DFT results

When sodium-doped SnS with a dopant concentration of 10^19.7 cm⁻³, annealed at 350 °C after growth at 500 °C, an anion share of 1 and a hydrogen partial pressure of 10^−4 bar is calculated with VASP (PBEsol) (remark: hydrogen from H2 or its compound with the anion, whichever gives it the lower chemical potential), the log₁₀(p/cm⁻³) is 19.86, the compensating charge density (log10 of the value in cm⁻³) is 12.8, the base-10 logarithm of the equilibrium solubility in cm⁻³ is 20.48 and the supersaturation Δμ is -0.279 eV. When CsAu₃ (space group P-62m, #189) is calculated with DFT-PBE, the formation energy per atom is -0.26 eV per atom. When Na₃PtAu₁₁Pb₃ (space group P3m1, #156) is calculated with DFT-r2SCAN, the D_calc is 13.66 g/cm^3, the energy above the lowest-energy combination of other phases is 71 meV atom⁻¹, the cohesive energy is 3.24 eV per atom and the DOS at EF is 0.70 per eV per atom. We ran DFT-r2SCAN on SmCuAs₂ (space group P4/nmm, #129) and found that its formation energy per atom is -0.96 eV per atom. We ran RPBE on the (103) surface of ZrNi2Si2 (space group I4/mmm) and found that its oxygen adsorption energy calculated with the RPBE functional is -1.38 eV, its E_ads of CO (RPBE) is -1.26 eV and its ΔE_O* − ΔE_CO* from RPBE is -0.13 eV. When the (111) surface of Pa3Si (space group Pm-3m) is calculated with DFT-PBE, the workfunction is 3.43 eV. When Ni₂SbTe₂ (space group Amm2, #38) is calculated with DFT-r2SCAN, the total magnetic moment per atom is 0.00 μB per atom. When TiSnO₃ (space group R-3c, #167) is calculated with DFT-r2SCAN, the cell volume per atom is 11.9 Å^3/atom. We ran Band-to-band tunnelling model with HSE06 gap and PBE momentum matrix elements on a 21 µm thick 3C-C layer with a doping concentration of 2 × 10¹⁵ cm⁻³ (remark: an upper limit) and found that its log10 of the tunneling current density at breakdown is -20 A/cm². As measured, ThGa2 (P6/mmm) has a volume of 22.17 Å³/atom (diffraction). When ThGa₂ (space group P6/mmm, #191) is calculated with DFT-PBE, the cell volume per atom is 22.4 Å^3/atom. We ran DFT-r2SCAN on the (131) surface of TmNiGe3 (space group Cmmm) (no spin) and found that its specific surface energy is 1.07 J/m2. When alpha-BaSn(PO₄)₂ is calculated with DFT-r2SCAN, the total magnetic moment per atom is 0.00 μB per atom.